DFT results

crystal & space group & experiment & method & magnetic moment per atom [μB per atom] \\
\hline
orthorhombic FeNi2 & No. 63 & FeNi2 (alloy, Fm-3m): saturation moment per atom = 1.444 μB (2 K, SQUID) & PBEsol & 1.3 \\